[rev-vdW-DF2] Cu3AsS4 (space group P-43m), Ti substituting for Cu, 1 in 12 (remark: doubtful: the average over energy may be far from the value at the Fermi level itself, and can even change the other way): electronic DOS in a window of about ±0.4 eV centered on the Fermi energy = 0.399 states/eV per atom
[rMGGAC] RhPd (space group P3m1), (11-20) surface, 9.5 Å film: electronic DOS in a window of about ±0.2 eV centered on the Fermi energy = 1.705 states/eV per atom
[DFT-r2SCAN] tetragonal Ti9ZnIn2 (space group P4/mmm): electronic DOS in a window of about ±0.4 eV centered on the Fermi energy = 1.191 states/eV per atom
[DFT-HSE06] rhombohedral CoCu6 (space group R-3): calculated band-gap energy = 0.00 eV
[HSE06+D3(BJ)] O1-NiO2 (space group P-3m1), Br substituting for O, 16.7% Br: calculated energy separation between the highest filled and lowest empty states = 0.000 eV, net magnetic moment of the simulation cell (spin only) = 1 μ_B, highest spin moment of any atom = 0.602 μ_B
[optB86b-vdW] ZnAlPS, (11-20) film, about 13 Å thick (on the ordered crystal's own axes), with Sb for the outermost P: ionization energy = 5.59 eV
[HSE06+D3] rhombohedral CaMgP2Se6 (space group R3), atomically thin sheet, 2 ML: average nearest-neighbor distance = 2.321 Å, height difference Δz between the highest and lowest atoms = 10.50 Å, average interlayer spacing = 6.994 Å
[r2SCAN+rVV10] tetragonal CuFeSb (space group P4/nmm): electronic DOS in a window of about ±0.2 eV centered on the Fermi energy = 0.389 states/eV per atom, spin polarization near E_F = -21.37 %, highest spin moment of any atom = 2.829 μ_B [lab value: ordered moment 1.5 μB (for Fe, neutron powder diffraction)]
[r2SCAN+rVV10] orthorhombic Co6Ga5Ge (space group Cmmm), neutral missing Co atom (next to 6 Co, 6 Ga and 2 Ge), pure-element reservoirs, 36-atom supercell (remark: doubtful: it includes the strain energy of another functional's geometry): formation enthalpy = 0.28 eV
[DFT-r2SCAN] (10-11)-oriented trigonal U2N3 surface (space group P-3m1), slab thickness = 8.3 Å: net magnetic moment μ = 0.60 μB/atom
[DFT-PBEsol] tetragonal Nb2AlSb3 (space group P-4m2): electronic DOS in a window of about ±0.4 eV centered on the Fermi energy = 0.285 states/eV per atom
[vdW-DF3-opt1] B2 TiRu (space group Pm-3m), Hf incorporated on the Ru sublattice, substitution level 1/16 (remark: doubtful: it includes the strain energy of another functional's geometry): substitution energy E_sub = 2.60 eV
[SCAN] rhombohedral TeO3 (space group R-3c), Li incorporated on the Te sublattice, substitution level 1/8: net magnetic moment of the simulation cell (spin only) = 5 μ_B, highest spin moment of any atom = 0.628 μ_B
[HISS] monoclinic ordered Rb0.2K0.8F (space group C2/m) (remark: doubtful): hole eff. mass (directional harmonic avg.) = 3.160 m₀
[revTPSS] hexagonal Co2Al5 (space group P6_3/mmc), Ru incorporated on the Co sublattice (12-fold site), substitution level 1/8: electronic DOS in a window of about ±0.4 eV centered on the Fermi energy = 0.353 states/eV per atom
[SevenNet-l3i5 (machine-learned potential)] orthorhombic KScRu2O6 (space group Imm2): lowest zone-center optical phonon frequency (negative if imaginary) = -118.4 cm⁻¹
[DFT-PBEsol] monoclinic In2S (space group P2_1/m): atomic volume = 23.9 Å3/atom
[SCAN+rVV10] Ru2B3 (space group P63/mmc), Ga substituting for B (6-fold site), 1 in 24 (remark: doubtful: it includes the strain energy of another functional's geometry): substitution energy E_sub = 2.11 eV
[revTPSS] monoclinic SrPbCdO2Cl2 (space group Cm), neutral Pb antisite on the Cd site, pure-element reservoirs, 28-atom supercell (remark: doubtful: it includes the strain energy of another functional's geometry): formation enthalpy = 0.68 eV
[OFR2] orthorhombic La2Cu4AlSn3 (space group C222), In incorporated on the Sn sublattice (4-fold site), substitution level 1/9 (remark: doubtful: it includes the strain energy of another functional's geometry): substitution energy E_sub = 0.24 eV
[DFT-PBEsol] Zr3Se4Te2, atomically thin sheet (remark: doubtful: the k-mesh, or the interpolation on it, may be too coarse): work function Φ = 5.14 eV
[DFT-PBEsol] tetragonal Ba2LaRuS5O (space group I4mm) (remark: not the ground state): ΔH_f = -1.53 eV atom⁻¹
[DFT-r2SCAN] orthorhombic Cs4HBr3 (space group Cmmm), neutral missing Br atom (site 1 of 2), supercell of 32 atoms: net magnetic moment of the simulation cell (spin only) = 1 μ_B, highest spin moment of any atom = 0.017 μ_B
[r2SCAN+D3(BJ)] monoclinic ZrPtSe4 (space group C2/m): calculated largest E_g near the Fermi energy = 0.577 eV, calculated energy separation between the highest filled and lowest empty states = 0.577 eV